Compound	Symmetry	Theory	Result	observed
scheelite-type CaMoO4	-	DFT-HSE06	calculated least direct gap 4.88 eV	band gap = 3.87 eV (powder, optical band gap)
Mg3ZnTe4	I-42m	HSEsol	calculated least direct gap 2.91 eV; calculated band gap with spin-orbit coupling 2.62 eV; density 4.23 g/cm³; energy above competing phases 12 meV/atom	-
NaV3O7	C2	r²SCAN+U	calculated least direct gap 1.13 eV	-
tetragonal PtS	-	DFT-HSE06	calculated least direct gap 1.76 eV; calculated band gap with spin-orbit coupling 1.48 eV	optical gap = 0.8 eV (tetragonal, B17, polycrystal), optical gap = 0.8 eV (300 K, direct)
ordered In2Se0.5S2.5	#59	DFT-HSE06	calculated least direct gap 1.26 eV	-
CdZnSe2	P-4m2	DFT-HSE06	calculated least direct gap 1.80 eV	CdZnSe2 (alloy, F-43m): band gap = 2.1 eV (experimental value quoted from Adachi's 2009 compilation)
PbPdCl6	R-3m	DFT-HSE06	calculated least direct gap 1.75 eV; calculated band gap with spin-orbit coupling 1.72 eV	-
Li4V2F9	#165	DFT-HSE06	calculated least direct gap 1.97 eV	-